3C-SiC: calculated and measured properties

Young's modulus
- calculated, DFT (LDA): 451 GPa
- calculated, PBE+D3: 442.2 GPa
- calculated, DFT-PBEsol: 437.9 GPa
- calculated, PBEsol+D3: 440.7 GPa
- calculated, B3LYP: 467 GPa
- calculated, DFT-PBE: 433.5 GPa
- calculated, DFT-r2SCAN: 470 GPa
- calculated, MS2: 465 GPa
- calculated, PET-MAD-S 1.6+D3(BJ) (machine-learned potential): 408.3 GPa
- calculated, DFT-HSE06: 470 GPa
- calculated, vdW-DF3-opt2: 438 GPa
- calculated, PBE0: 471 GPa
- calculated, vdW-DF2: 427 GPa
- calculated, GFN1-xTB (tight binding): 336.7 GPa
- experiment: 450 GPa (polycrystal, CVD, average of commercial grades)
- experiment: 480 GPa (β, zincblende)

Lattice constant a
- calculated, DFT-PBEsol: 4.359 Å
- calculated, OFR2: 4.37 Å
- calculated, DFT-r2SCAN: 4.355 Å
- calculated, B3LYP: 4.375 Å
- calculated, rVV10: 4.394 Å
- calculated, PBE0: 4.348 Å
- calculated, vdW-DF3-opt2: 4.369 Å
- calculated, BLYP: 4.412 Å
- calculated, optB86b-vdW: 4.374 Å
- calculated, DFT (LDA): 4.335 Å
- calculated, DFT-PBE: 4.38 Å
- calculated, DFT-HSE06: 4.349 Å
- calculated, r2SCAN+D3: 4.342 Å
- calculated, r2SCAN+rVV10: 4.352 Å
- experiment: 4.36 Å (3C, 298 K)
- experiment: 4.358 Å (β)
- experiment: 4.35 Å (fcc)

Electron mass
- calculated, mBJ: 0.321 m_e
- calculated, DFT (LDA): 0.293 m_e
- calculated, DFT-PBEsol: 0.288 m_e
- calculated, rev-vdW-DF2: 0.296 m_e
- calculated, PBEsol+D3(BJ): 0.275 m_e
- calculated, PBE+D3(BJ): 0.286 m_e
- calculated, PBEsol+D3: 0.29 m_e
- calculated, DFT-HSE06: 0.283 m_e
- calculated, revPBE+D3: 0.298 m_e
- calculated, LDA (VWN): 0.294 m_e
- calculated, vdW-DF-cx: 0.291 m_e
- calculated, DFT-r2SCAN: 0.289 m_e
- calculated, MS2: 0.29 m_e
- calculated, DFT-PBE: 0.294 m_e
- experiment: 0.31 m_e (zincblende)
- experiment: 0.345 m_e (cubic, average mass at X valley)

Static dielectric constant
- calculated, DFT-HSE06: 9.6
- calculated, HSEsol: 9.61
- calculated, DFT (LDA): 10.3
- calculated, r2SCAN+D3: 9.76
- calculated, PBEsol+D3(BJ): 10.32
- calculated, PBE+D3: 10.3
- calculated, DFT-PBEsol: 10.41
- calculated, PBE0: 9.49
- calculated, BLYP: 10.2
- calculated, revPBE+D3: 10.2
- calculated, revPBE: 10.4
- calculated, DFT-PBE: 10.35
- calculated, r2SCAN+D4: 9.77
- calculated, DFT-r2SCAN: 9.8
- experiment: 9.7 (3C, 300 K)

Lattice thermal conductivity at 300 K
- calculated, Boltzmann equation in the hybrid HSE06: 517.8 W/(m K)
- calculated, Boltzmann equation in PET-MAD, on a structure that the potential relaxed and DFT didn't, by the Boltzmann equation in a learned potential: 471.9 W/(m K)
- calculated, Boltzmann equation in r2SCAN+rVV10: 501 W/(m K)
- calculated, Boltzmann equation in the hybrid HSE06, by the Boltzmann equation in HSE06: 529.9 W/(m K)
- calculated, DFT-r2SCAN: 487 W/(m K)
- calculated, Boltzmann equation in PBEsol: 477.3 W/(m K)
- calculated, PET-OMAD-S (machine-learned potential): 490.4 W/(m K)
- calculated, Boltzmann equation in r2SCAN: 491.5 W/(m K)
- calculated, PET-OMat-S (machine-learned potential): 426.5 W/(m K)
- calculated, PET-MAD-S 1.6+D3(BJ) (machine-learned potential): 490.8 W/(m K)
- calculated, PET-OMAD-S+D3(BJ) (machine-learned potential): 563.6 W/(m K)
- calculated, DFT-PBEsol: 466.9 W/(m K)
- experiment: 490 W/(m K) (thermal conductivity, β (3C), single crystal, 300 K)

Shear modulus
- calculated, AM05: 187 GPa
- calculated, DFT-r2SCAN: 203 GPa
- calculated, PBE0: 202 GPa
- calculated, BLYP: 189 GPa
- calculated, HSE06+D3: 207 GPa
- calculated, DFT-PBEsol: 187.1 GPa
- calculated, vdW-DF3-opt2: 188 GPa
- calculated, DFT-HSE06: 202 GPa
- calculated, DFT (LDA): 192.2 GPa
- calculated, OFR2: 189 GPa
- calculated, MACE-MPA-0 (machine-learned potential): 159 GPa
- calculated, DFT-PBE: 186.9 GPa
- calculated, BEEF-vdW: 191 GPa
- calculated, PBE+D3: 190.4 GPa
- experiment: 168 GPa (β, ZnS type)
- experiment: 186 GPa (β)
- experiment: 192 GPa (zinc blende (3C, beta), quoted earlier experiment)